{"formula": "Mg2LaTe3F", "sg": "P-6m2, no. 187", "xc": "PBEsol", "remark": "without LO-TO splitting", "top zone-centre optical mode [cm^-1]": 282}
{"formula": "Y2GeSiO7", "sg": "Cm, no. 8", "xc": "PBE", "remark": "without LO-TO splitting", "top zone-centre optical mode [cm^-1]": 989}
{"formula": "AsTe", "sg": "Fm-3m, no. 225", "case": "(001)-plane biaxial strain: +0.5%", "xc": "PBEsol", "remark": "without LO-TO splitting", "top zone-centre optical mode [cm^-1]": 150}
{"formula": "Ge3S2Te", "sg": "P-3m1, no. 164", "xc": "LDA", "remark": "without LO-TO splitting", "top zone-centre optical mode [cm^-1]": 248}
{"formula": "MoSSe", "case": "2D form, isotropic in-plane strain of +3%", "xc": "Stillinger-Weber (force field)", "remark": "without LO-TO splitting", "top zone-centre optical mode [cm^-1]": 488}
{"formula": "CdMnSe2", "sg": "P3m1, no. 156", "xc": "PBE", "remark": "not the ground state; without LO-TO splitting", "top zone-centre optical mode [cm^-1]": 200}
{"formula": "K3Ta2NbO9", "sg": "P4/mmm, no. 123", "case": "+4.5% shear, axes [100] and [001]", "xc": "PBEsol", "remark": "without LO-TO splitting", "top zone-centre optical mode [cm^-1]": 826}
{"formula": "PtSe2", "case": "sheet, +1% uniaxial strain in its plane, at right angles to a shortest lattice vector, other dimensions held", "xc": "GFN1-xTB (tight binding)", "remark": "without LO-TO splitting", "top zone-centre optical mode [cm^-1]": 217}
{"formula": "laurite (RuS2)", "xc": "r2SCAN", "remark": "without LO-TO splitting", "top zone-centre optical mode [cm^-1]": 430}
{"formula": "Ga2AlAs3", "sg": "P3m1", "xc": "LDA", "remark": "without LO-TO splitting", "top zone-centre optical mode [cm^-1]": 372}
{"formula": "RbBr", "sg": "Pm-3m, no. 221", "case": "+6.75% shear, axes [001] and [110]", "xc": "PBEsol", "remark": "without LO-TO splitting", "top zone-centre optical mode [cm^-1]": 94, "experiment": "RbBr (Fm-3m): highest zone-centre phonon 88 cm⁻¹ (film, far-infrared transmission)"}
{"formula": "AlP", "sg": "P63mc", "case": "on the lattice of AlAs", "xc": "RPBE+D3", "remark": "without LO-TO splitting", "top zone-centre optical mode [cm^-1]": 375}
{"formula": "AlScO3", "sg": "P3m1, no. 156", "xc": "MACE-MPA-0 (machine-learned potential)", "remark": "without LO-TO splitting", "top zone-centre optical mode [cm^-1]": 723}
{"formula": "HfZrTi2Se8", "sg": "C222", "xc": "SevenNet-l3i5+D3(BJ) (machine-learned potential)", "remark": "doubtful: it relaxed to a cell whose proportions differ from the given one's by over 8%; without LO-TO splitting", "top zone-centre optical mode [cm^-1]": 265}
{"formula": "LiScNbS4", "sg": "P2/m, no. 10", "xc": "SevenNet-l3i5 (machine-learned potential)", "remark": "without LO-TO splitting", "top zone-centre optical mode [cm^-1]": 354}
{"formula": "ordered Ba0.5Sr0.5Al4", "sg": "C2/m, no. 12", "xc": "PET-OMAD-S (machine-learned potential)", "remark": "without LO-TO splitting", "top zone-centre optical mode [cm^-1]": 347}